Simulation summary

Crystal & Symmetry & Case & Method & Result & expt. \\
\hline
D022 Al₃Ti & - & - & AM05 & average DOS within approximately ±0.4 eV of the Fermi level 0.436 states/eV per atom & - \\
tetragonal Cd₃Se₄Zn & #121 & 2D sheet, 1-layer & PBE+D3(BJ) & calculated electronic band gap 2.0 eV & - \\
rhombohedral O₃Rb₂Sn₂ & #166 & Ca substituting for Rb (site 1 of 2), substitution level 1/8 & DFT-HSE06 & calculated largest spacing between adjacent energy levels near the Fermi level 1.565 eV; calculated HOMO-LUMO gap 0.000 eV; max. atomic spin moment ms 0.150 μB & - \\
rock-salt SnSe & Fm-3m & (001) surface, 15.0 Å film & DFT-PBE & ionization energy 3.9 eV & SnSe (orthorhombic (GeS-type, Pnma)): ionisation energy = 4.92 eV ((100) face, XPS secondary cut-off) \\